Calculated properties

Q: What does GW (G0W0@PBE) give for MgB2SnO6 [R-3]?
A: The computed E_gap is 5.9 eV.

Q: What does PBE0@PBE give for Cs3LuBr6 [Fm-3m, #225]?
A: The computed E_gap is 6.0 eV.

Task: estimate the GGA-PBE result for Ruddlesden-Popper strontium orthostannate [I4/mmm, #139].
Answer: computed E_gap 2.6 eV
Experimentally, Sr2SnO4 (Cmce) has an optical gap of 4.6 eV (roughly, at an unstated temperature, by optical absorption).

Task: estimate the GGA-PBE result for YBiTe3 [R3m, #160] (biaxial ε∥ = +0.8%, (0001) plane).
Answer: computed E_gap 0.9 eV